| Crystal | Space group | System | Theory | Remark | Result | measured |
|---|---|---|---|---|---|---|
| CoFe | P-6m2 | -1.5% biaxial strain in the (0001) plane, other dimensions held | GGA-PBE | - | near-Fermi-level density of states (DOS, window half-width ≈ 0.2 eV) 1.521 states/eV per atom; mean Fermi velocity ⟨vF⟩ 2.346 10⁵ m/s; spin polarisation in the vicinity of the Fermi level -52.12 %; largest local magnetic moment (spin contribution) 2.293 μ_B; total energy per atom referenced to zero strain 7.586 meV per atom; mean in-plane stress (negative in compression) -6.129 GPa | unstrained Fe0.5Co0.5 (alloy): ordered moment = 2.9 μB (for Fe, neutron diffraction) |
| pyrite-type tin dioxide | Pa-3 | - | vdW-DF-cx | - | theoretical E_gap 0.57 eV | SnO2 (rutile, P42/mnm): band gap = 3.8 eV (powder, UV-vis-NIR diffuse reflectance) |
| Pb2ZrTiO6 (PZT 50/50) | P4mm | - | GGA-PBE | doubtful: it includes the strain energy of another functional's geometry | E − E(Amm2) -11.85 meV per atom | - |
| SnGe | R-3m | - | GGA-PBEsol | - | atomic volume 28.8 Å³/atom | - |
| full-Heusler FeCo2Ge | - | - | GGA-PBEsol | - | mean Fermi velocity ⟨vF⟩ 2.504 10⁵ m/s; largest local magnetic moment (spin contribution) 2.749 μ_B; isotropically averaged Drude plasma energy 5.938 eV; directionally averaged resistivity–mean free path product 8.309 10⁻¹⁶ Ω m² | - |
| rock salt germanium telluride | - | - | HSE | - | theoretical E_gap 0.46 eV | GeTe (R3m): optical gap = 0.8 eV (crystalline, approximate absorption edge, probably Burstein-shifted above the true gap) |
| N-phase sodium niobate | - | +1.5% uniaxial strain along [0001] | GGA-PBE | - | mean strain normal to the load axis -0.330 % | - |
| RuPdSi2 | P21 | - | GGA-PBEsol | - | formation energy per atom -0.65 eV atom⁻¹ | - |